Compound & Space group & System & Method & Remark & Result & expt. \\
\hline
V$_{5}$BGe$_{3}$ & P6$_{3}$/mcm & $\mathrm{Pb_{Ge}}$ defect, with 16.7% lead & HSE06 hybrid DFT & - & electronic DOS in a window of about ±0.4 eV centered on the Fermi energy 0.483 states/eV per atom & - \\
IrKCs$_{2}$F$_{6}$ & Fm$\bar{3}$m & (110) face, thickness t = 12.8 Å & HISS & - & theoretical band gap 4.44 eV & - \\
Be$_{3}$MgTe$_{4}$ & P$\bar{4}$3m & - & r2SCAN meta-GGA & - & harmonic average of the effective mass of holes over crystal directions 0.352 m_e; largest normal-mode wavenumber at the simulation cell's Brillouin-zone center 479.1 cm⁻¹; excess enthalpy over a mechanical mixture of F$\bar{4}$3m BeTe and F$\bar{4}$3m MgTe 67.34 meV atom⁻¹ & - \\
Mo$_{2}$NbSe$_{6}$ & - & neutral $\mathrm{Nb_{Mo}}$ defect (site 2 of 2) in a sheet, 27-atom supercell, referenced to the pure elements & BEEF-vdW & doubtful: it includes the strain energy of another functional's geometry & formation energy -0.46 eV & - \\
Ga$_{2}$PdRhLa & P4/nmm & (100) face, thickness t = 4.3 Å & PET-OMat-S (machine-learned potential) & - & surface energy σ 0.99 J m-2 & - \\
PtBa$_{2}$Si & Amm2 & $\mathrm{Sr_{Ba}}$ defect (next to 6 Ba, 3 Pt and 4 Si), on 1 of 16 sublattice sites & r2SCAN+SOC & - & electronic DOS in a window of about ±0.4 eV centered on the Fermi energy 0.569 states/eV per atom & - \\
CdTe & C2 & - & MACE-MPA-0 (machine-learned potential) & - & volume 32.2 Å³ per atom & CdTe (F-43m): volume = 34.01 Å³/atom (diffraction) \\
V4CP2N & P-3m1 & - & optB88-vdW & - & electronic DOS in a window of about ±0.4 eV centered on the Fermi energy 0.648 states/eV per atom & - \\